First-principles data

Task: estimate the SCAN result for Hf1 O3 Pb1 in Pm-3m (constrained to the PbTiO3 lattice).
Answer: computed band gap 2.81 eV
In the lab, unstrained Hf1 O3 Pb1 (perovskite, Pbam) shows a band gap of 3.4 eV (optical measurement).

Q: What does HSE06@PBE give for SnZnO2 in P4mm (at 1.5 GPa)?
A: The computed band gap is 1.82 eV.

Q: What does DFT (PBE) give for akimotoite (MgSiO3) (+2% strain along the [0001] axis, no transverse cell relaxation)?
A: The computed band gap is 5.93 eV.
Experimentally, unstrained MgSiO3 (enstatite, Pbca) has a band gap of 8.8 eV (300 K, normal-incidence specular reflectance).

Task: estimate the DFT (PBE) result for ThCr2Si2-type PrCo2Si2 (+1.6% (001) biaxial strain, out-of-plane dimension fixed).
Answer: computed band gap 0.00 eV

Q: What does DFT (PBE) give for PbZnS2 in R-3m (at 6 GPa)?
A: The computed band gap is 0.00 eV.

Task: estimate the GFN1-xTB (tight binding) result for Si4Ge3Sn in Pm (+1.5% biaxial strain in the (100) plane, other dimensions held).
Answer: computed band gap 0.00 eV

Q: What does DFT (PBE) give for Hf4CNS2 in P-3m1?
A: The computed band gap is 0.00 eV.

Task: estimate the HSE06 hybrid DFT result for Ga1 Gd1 O3 in R-3c.
Answer: computed band gap 5.26 eV

Task: estimate the WC result for a sheet of LaYTe6 (+1.5% biaxial strain in its plane).
Answer: computed band gap 0.00 eV

Task: estimate the r2SCAN meta-GGA result for Hf1 O6 Sr2 Zr1 in P4/mmm.
Answer: computed band gap 4.04 eV

Q: What does DFT (PBEsol) give for Ge2 Hf1 Ni1 Si2 in C2 (constrained to the TiNiGe2Si2 lattice)?
A: The computed band gap is 0.00 eV.

Task: estimate the DFT (PBE) result for O6 Sn1 Sr1 Ti1 Zr1 in F-43m.
Answer: computed band gap 2.32 eV